Calculated properties

Within DFT (PBEsol), Fe1 S1 Sb1 (P21/c) (remark: without LO-TO splitting) is found to have a highest optical phonon frequency at Γ of 430 cm-1. Rb5NaO2Te (P4/mmm) was studied in SevenNet-l3i5 (machine-learned potential), where its elastic stiffness coefficient c44 equals 6.79 GPa, its ν_H equals 0.301, its isotropic aggregate V_P equals 2.912 km s⁻¹, its transverse wave speed c_T in a polycrystalline solid equals 1.555 km s⁻¹ and its Debye temperature derived from elastic moduli equals 156.2 K. Within DFT (PBEsol), Na1 Rh1 Te2 (R-3m) is found to have a V/N of 24.9 Å^3/atom. Au1 Ba1 P1 Sr1 (F-43m) was studied in hybrid DFT (HSE06), where its B_0 equals 43 GPa. Fe2Ni3Cu (P4/mmm) was studied in DFT (r2SCAN), where its electronic DOS in a window of about ±0.2 eV centered on the Fermi energy equals 0.643 states/eV per atom, its spin polarisation of the electronic states near the Fermi level equals -57.68 %, its G_VRH equals 77.50 GPa, its Hill-averaged Young's modulus equals 205.0 GPa, its elastic stiffness coefficient c11 equals 323.7 GPa and its elastic stiffness coefficient c12 equals 82.40 GPa. Within r²SCAN+D3(BJ), La5YCl6 (Cm) is found to have a ΔH_f of -1.74 eV/atom. Within hybrid DFT (HSE06), Bi2OSe2 (Cmc21) is found to have a calculated direct band gap of 1.746 eV. F5 In1 Sn1 (Immm) (-0.75% biaxial strain in the (001) plane) was studied in SevenNet-0 (machine-learned potential), where its V/N equals 20.7 Å^3/atom. Within DFT (r2SCAN), Ga1 In5 Rh4 Ru2 (I4mm) (+3% uniaxial strain along [110], other dimensions held) (remark: without LO-TO splitting) is found to have a highest optical phonon frequency at Γ of 219 cm-1. B1 C1 Na1 (P63/mmc) was studied in hybrid DFT (HSE06), where its V/N equals 9.5 Å^3/atom. Within r²SCAN+SOC, As2 In1 N2 Sc3 (P3m1) is found to have a V/N of 20.5 Å^3/atom. Al1 Mn1 Ru1 W1 (F-43m) was studied in DFT (LDA), where its frequency of the lowest Γ-point optical mode (negative values denote imaginary frequencies) equals 165.9 cm-1. BaSr2I6 (R-3m) was studied in rVV10, where its elastic stiffness coefficient c13 equals 10.91 GPa, its elastic stiffness coefficient c33 equals 17.74 GPa, its elastic stiffness coefficient c44 equals 6.83 GPa and its ν_H equals 0.315. Within PET-OMAD-S (machine-learned potential), SnSi4Ge2C (Cm) is found to have a ΔH_f of 0.22 eV/atom. Co2 Ga3 Mn1 (P4/mmm) (-1.2% biaxial strain in the (110) plane) was studied in DFT (PBEsol), where its frequency of the lowest Γ-point optical mode (negative values denote imaginary frequencies) equals 113.7 cm-1. In2AsN (P4/mmm) was studied in SevenNet-0 (machine-learned potential) (remark: doubtful: the cell and its end members may not have kept one structure), where its alloy formation enthalpy from the Fm-3m parent compounds InN and InAs equals 506.2 meV per atom. Lu2 N1 S1 (R3m) was studied in DFT (PBEsol) (remark: without LO-TO splitting), where its highest optical phonon frequency at Γ equals 431 cm-1. NiPd2In3 (P-3m1) (on the lattice of Pd2PtIn3) was studied in DFT (r2SCAN), where its calculated E_gap equals 0.00 eV. Within rev-vdW-DF2, Cl2 Mg2 Se1 (P-3m1) is found to have a calculated direct band gap of 2.942 eV. Within optB88-vdW, Ge1 Pt5 (C2/m) is found to have an electronic DOS in a window of about ±0.2 eV centered on the Fermi energy of 0.891 states/eV per atom. Within DFT (r2SCAN), cubic ZnTe (-1.2% uniaxial strain along [110]) is found to have a mass density of 5.645 g/cm3, an average nearest-neighbor distance of 2.638 Å, a minimum first-shell distance around Te of 2.638 Å, a largest Te–ligand distance in the first coordination shell of 2.646 Å and an average strain perpendicular to the loading direction of 0.323 %. Experiment gives unstrained ZnTe (zincblende, F-43m) a density of 5.636 g/cm³. Within DFT (LDA), Al1 Ga1 Ir4 Si2 Sr4 (I4mm) is found to have a ΔH_f of -0.65 eV/atom. Al1 Ga3 In3 Sb7 (R3m) was studied in hybrid DFT (HSE06), where its calculated direct band gap equals 0.351 eV. Cu2ZnSnS4 (P-42m) (-3.6% biaxial strain in the (001) plane) was studied in DFT (LDA) (remark: without LO-TO splitting), where its highest optical phonon frequency at Γ equals 344 cm-1. In experiments on unstrained Cu2ZnSnS4 (I-4), the highest zone-centre phonon is 352 cm⁻¹ (single crystal, polarised Raman scattering). Ba2 O6 Sc1 Ta1 (Amm2) was studied in PET-MAD-S 1.6+D3(BJ) (machine-learned potential) (remark: without LO-TO splitting), where its highest optical phonon frequency at Γ equals 741 cm-1. Within r²SCAN-L, B1 Hf1 (Cmcm) is found to have an electronic DOS in a window of about ±0.2 eV centered on the Fermi energy of 0.441 states/eV per atom and an average Fermi velocity of 4.875 10⁵ m/s. Ga1 Li2 O4 Sc1 (I-4) was studied in MACE-MPA-0 (machine-learned potential) (remark: without LO-TO splitting), where its highest optical phonon frequency at Γ equals 636 cm-1. Within DFT (r2SCAN), Cu1 Pt1 Rh2 (I4/mmm) is found to have a V/N of 13.6 Å^3/atom. Within DFT (LDA), Au1 In2 Pd1 (P-3m1) (-1.5% biaxial strain in the (0001) plane) is found to have a frequency of the lowest Γ-point optical mode (negative values denote imaginary frequencies) of 108.1 cm-1. Ba4 F2 O3 (C2/m) was studied in DFT (LDA) (remark: doubtful: it includes the strain energy of another functional's geometry), where its ΔH_f equals -3.24 eV/atom. Within DFT (LDA), B3 BeTe is found to have a calculated E_gap of 1.78 eV. Measurements on it find a band gap of 2.8 eV (zinc blende, 300 K, indirect, optical reflection). Ga1 N2 Zn1 (P-4m2) was studied in rVV10, where its V/N equals 12.2 Å^3/atom.